First-principles data

sulvanite Cu3VS4 in P-43m, no. 215 by PBE+U -> lattice parameter a 5.445 Å [observed: a = 5.38 Å (H2_4, diffraction)]
Cs2Hg3S4 in Ibam by DFT-r2SCAN -> E_form -0.72 eV atom⁻¹
Ba3Bi2TeO9 in P-3c1, no. 165 by r2SCAN+rVV10 -> volume per atom 16.3 A^3/atom [observed: volume = 16.41 Å³/atom (diffraction)]
fcc Cs by vdW-DF2 -> compressional wave velocity vp 1.28 km/s, transverse speed of sound 0.614 km/s, TD 41.9 K [observed: Cs (Im-3m): Debye temperature = 38 K (calorimetric, low-temperature limit); Cs (bcc, Im-3m): longitudinal speed of sound = 1080 m/s (298 K), transverse speed of sound = 590 m/s]
tenorite (CuO) by r2SCAN+D4 -> spin magnetic moment of Cu 0.58 μB [observed: ordered moment = 0.6 μB (for Cu, approximate)]
CeCoIn5 in P4/mmm by r2SCAN+rVV10 -> bulk modulus K 70 GPa [observed: bulk modulus = 78.2 GPa (tetragonal HoCoGa5 type, powder, 295 K, high-pressure x-ray diffraction)]
marcasite FeTe2 in Pnnm, no. 58, geometry: r2SCAN by PBE0 -> calculated bandgap energy 1.73 eV [observed: band gap = 0.35 eV (electrical transport)]
B2 RuAl by r2SCANh -> E_form -0.79 eV atom⁻¹ [observed: formation enthalpy = -120 kJ/mol]
fluorite-type CoSi2 in Fm-3m, no. 225 by RPBE -> volume per atom 13.1 A^3/atom [observed: volume = 12.87 Å³/atom (diffraction)]
huntite-type GdFe3(BO3)4 by PBE+D3, Reuss's bound, as under hydrostatic pressure (remark: D3 may have made this false) -> bulk modulus K 153 GPa
CdCr2Se4 spinel by DFT-PBEsol -> E_form -0.51 eV atom⁻¹
YGa in Cmcm, no. 63 by HSE06+D3 -> volume per atom 22.9 A^3/atom [observed: volume = 23.79 Å³/atom (diffraction)]
MnSiO3 in P2_1/c, no. 14 by vdW-DF-cx -> bulk modulus K 84 GPa [observed: bulk modulus = 102 GPa (clinopyroxene P21/c)]
Ag2Nb(S2)(P2S6) in Pnma, no. 62 by vdW-DF-cx -> lattice parameter a 12.094 Å, b-axis lattice constant 26.502 Å, cell parameter along the c axis 6.705 Å [observed: a = 12.219, b = 26.372, c = 6.752 Å (diffraction, on the paper's own axes)]
CrS in C2/c, no. 15 by revPBE (remark: in its own antiferromagnetic order) -> net spin moment 0.00 μB per atom
orthorhombic Cr7C3 by MS2 -> volume per atom 9.2 A^3/atom [observed: volume = 9.63 Å³/atom (diffraction)]
forsterite (Mg2SiO4) by DFT-PBE -> volume per atom 10.7 A^3/atom [observed: volume = 10.37 Å³/atom (298 K, diffraction)]
La5Si3 in I4/mcm, no. 140 by B3LYP -> lattice parameter a 8.118 Å, cell parameter along the c axis 14.291 Å [observed: a = 7.953, c = 14.04 Å (Cr5B3 type)]
VCl3 in R-3, no. 148 by DFT-HSE06 -> E_form -1.70 eV atom⁻¹ [observed: formation enthalpy = -580.8 kJ/mol (298 K, standard value quoted from the CRC Handbook)]
otavite (CdCO3) by DFT-r2SCAN -> cohesive energy 4.92 eV atom⁻¹
Cs2SnP2Se6 in P2_1/c, no. 14 by r2SCANh -> calculated bandgap energy 2.87 eV [observed: band gap = 2.06 eV (monoclinic)]
RuGa2 in Fddd, no. 70 by r2SCAN-L -> E_form -0.38 eV atom⁻¹ [observed: formation enthalpy = -123 kJ/mol (give or take 0.017, by direct synthesis calorimetry)]
monoclinic ZnAs2 by optB86b-vdW -> E_form -0.12 eV atom⁻¹ [observed: formation enthalpy = -73.61 kJ/mol (emf of a molten-salt cell)]
Ba4Ru3O10 in Cmce by PBE0 (remark: in its own antiferromagnetic order) -> net spin moment 0.00 μB per atom
Y5Sn3 in P6_3/mcm, no. 193 by DFT-r2SCAN -> volume per atom 28.6 A^3/atom [observed: volume = 28.03 Å³/atom (diffraction)]
P2Se5 in P2_1/c, no. 14 by DFT (LDA) -> E_form 0.03 eV atom⁻¹
chalcopyrite CdGeP2 by r2SCAN+D3 -> E_form -0.16 eV atom⁻¹ [observed: formation enthalpy = -97.2 kJ/mol]
B2 MgAg in Pm-3m, no. 221 by RPBE -> bulk modulus K 57 GPa [observed: bulk modulus = 66 GPa]
CoSn-type RhPb by DFT-PBEsol -> lattice parameter a 5.664 Å, cell parameter along the c axis 4.440 Å [observed: a = 5.678, c = 4.428 Å (diffraction)]
C14 TiCr2 by DFT-PBEsol -> bulk modulus K 214 GPa [observed: bulk modulus = 159 GPa (C14)]
hcp Tc in P6_3/mmc, no. 194 by vdW-DF-cx -> volume per atom 14.1 A^3/atom [observed: volume = 14.30 Å³/atom (diffraction)]
orthorhombic PdSe2 in Pbca by r2SCANh -> volume per atom 23.3 A^3/atom [observed: volume = 21.20 Å³/atom (diffraction)]